Computed values

Ti₂CoNiGe₂ [Pmc2₁] by mBEEF → mean atomic volume 13.4 Å3/atom
ordered In₀.₅Ga₀.₅As [Pmm2] by OFR2 → mean atomic volume 20.7 Å3/atom
Zn₂CdTe₃ [Cmc2₁] by SevenNet-0+D3(BJ) (machine-learned potential) → mean atomic volume 30.2 Å3/atom
chalcopyrite AgAlSe2 [I-42d], +0.5% biaxial strain in the (001) plane by SevenNet-l3i5 (machine-learned potential) → mean atomic volume 25.5 Å3/atom; vs experiment: unstrained AgAlSe2 (I-42d): volume 23.83 Å³/atom (diffraction)
Hf₂Ti₂Ge₃ [C2/m] by PBEsol → mean atomic volume 17.4 Å3/atom
Mn₂Fe₃Co₂ [Cm] by PBEsol → mean atomic volume 10.7 Å3/atom
Si₃CGe₂ [P4̄m2] by PBEsol → mean atomic volume 16.9 Å3/atom
PbCd₂SSe₂ [Cm] by r2SCAN → mean atomic volume 30.7 Å3/atom
MoCoCu₂ [P4/mmm] by EAM (force field) → mean atomic volume 12.6 Å3/atom
PbBeZn₂Te₄ [P3m1] by PBEsol → mean atomic volume 29.6 Å3/atom
ZrCrSb [Pnma] by r2SCAN+rVV10 → mean atomic volume 19.7 Å3/atom
Ni₃Ga [I4/mmm] by OFR2 → mean atomic volume 11.0 Å3/atom